ZrSSe, sheet, +2% biaxial strain in its plane by HSE06@PBE => calculated smallest direct gap 2.382 eV
γ-Si3N4 in Fd-3m by AM05 => calculated smallest direct gap 3.240 eV [observed: band gap = 5.05 eV]
LuOBiS2 in P4/nmm by hybrid DFT (HSE06) (remark: doubtful: the k-points may have missed a band edge, or a crossing of bands) => calculated smallest direct gap 1.222 eV
Cd2SSe in P3m1, +3% uniaxial strain along [0001], other dimensions held by WC => calculated smallest direct gap 0.399 eV
MgSiN2 in P3m1 by hybrid DFT (HSE06) => calculated smallest direct gap 2.733 eV [observed: MgSiN2 (Pna21): smallest direct gap = 6.35 eV (film, optical transmittance)]
Al2AsSb in R3m, uniaxial [0001] strain of -4.5%, laterally clamped by HSE06@PBE => calculated smallest direct gap 1.159 eV
Y2Se2HI in Pmm2 by DFT (PBE) => calculated smallest direct gap 0.381 eV
Al3BN4 in Pm, at 8 GPa by revPBE => calculated smallest direct gap 4.481 eV
LiF (lithium fluoride) in Fm-3m by PBEsol0 => calculated smallest direct gap 12.10 eV [observed: band gap = 13.7 eV (single crystal, direct)]
bixbyite In2O3 in Ia-3 by PBEsol+D3 => calculated smallest direct gap 1.021 eV [observed: band gap = 2.8 eV (cubic, direct)]
Cd2ZnS2Se in P3m1, +6.75% shear strain between [0001] and [1-100] by WC => calculated smallest direct gap 0.438 eV
GaAl4Sb5 (gallium aluminum antimonide) in Imm2, under biaxial strain of +1.5% in the (100) plane, other dimensions fixed by DFT (PBEsol) => calculated smallest direct gap 0.807 eV [observed: Al0.8Ga0.2Sb (alloy, F-43m): band gap = 1.49 eV (300 K, cast ingot, p-type 8.6e17 to 2.8e18 cm-3, optical)]
Ga2AlBN4 in Cm by MS2 => calculated smallest direct gap 2.840 eV
WMoO6 (tungsten molybdenum oxide) in P2_1/m by DFT (PBE) => calculated smallest direct gap 0.149 eV
rock-salt PbTe in Fm-3m, +2.4% uniaxial strain along [001] by GW (G₀W₀@PBE) => calculated smallest direct gap 1.058 eV [observed: unstrained PbTe (rocksalt, Fm-3m): smallest direct gap = 0.32 eV (300 K, direct)]
NaMgAs (sodium magnesium arsenide) in P4/nmm by optB86b-vdW => calculated smallest direct gap 1.067 eV
GeSi7 in P3m1 by DFT (PBEsol) => calculated smallest direct gap 1.010 eV
α-quartz SiO2, +1% (0001) biaxial strain by WC => calculated smallest direct gap 5.974 eV [observed: unstrained SiO2 (P42/mnm): optical gap = 8.75 eV (single crystal, 290 K, optical absorption threshold)]
rock-salt SrS in Fm-3m by HSE03 => calculated smallest direct gap 3.697 eV [observed: smallest direct gap = 4.83 eV (NaCl type, single crystal, 2 K, direct gap at X point)]
PtTe2 (platinum telluride), isolated sheet by hybrid DFT (HSE06) => calculated smallest direct gap 1.553 eV
ZrTiO4 (zirconium titanium oxide) in I-4m2, -1% (001) biaxial strain by WC => calculated smallest direct gap 2.527 eV [observed: unstrained ZrTiO4 (alloy, Pbcn): band gap = 3.65 eV (diffuse reflectance at room temperature)]
β-NaS, ε_[0001] = +1%, uniaxial by GW (G₀W₀@PBE) => calculated smallest direct gap 2.828 eV
GeSnO4 in Cmmm by DFT (PBEsol) => calculated smallest direct gap 0.928 eV
In4AlP4As in Imm2 by DFT (r2SCAN) => calculated smallest direct gap 1.285 eV
Cd2MgSeTe2 in P3m1, under biaxial strain of +2% in the (0001) plane, other dimensions fixed by PBE0@PBE => calculated smallest direct gap 1.808 eV
Cd2Zn3S4Se in R3m, P = 1 GPa by WC => calculated smallest direct gap 1.405 eV
Zr2GeSiO8 in I-4, ε_[100] = -0.8%, uniaxial by DFT (PBE) => calculated smallest direct gap 4.166 eV
Ca2ZnN2 (calcium zinc nitride) in I4/mmm by GLLB-SC => calculated smallest direct gap 2.508 eV [observed: smallest direct gap = 1.9 eV (crystalline Ca2ZnN2, powder)]
wurtzite SiC by GW (G₀W₀@PBE) => calculated smallest direct gap 4.895 eV [observed: SiC (cubic, F-43m): smallest direct gap = 6.0 eV (300 K)]
GaScO3 (gallium scandium oxide) in C2/m by DFT-LDA => calculated smallest direct gap 4.045 eV
GeBiSbTe4, isolated sheet by hybrid DFT (HSE06) => calculated smallest direct gap 0.960 eV
Na4ZrCO6 in C2, +3% (010) biaxial strain by DFT (PBE) => calculated smallest direct gap 3.463 eV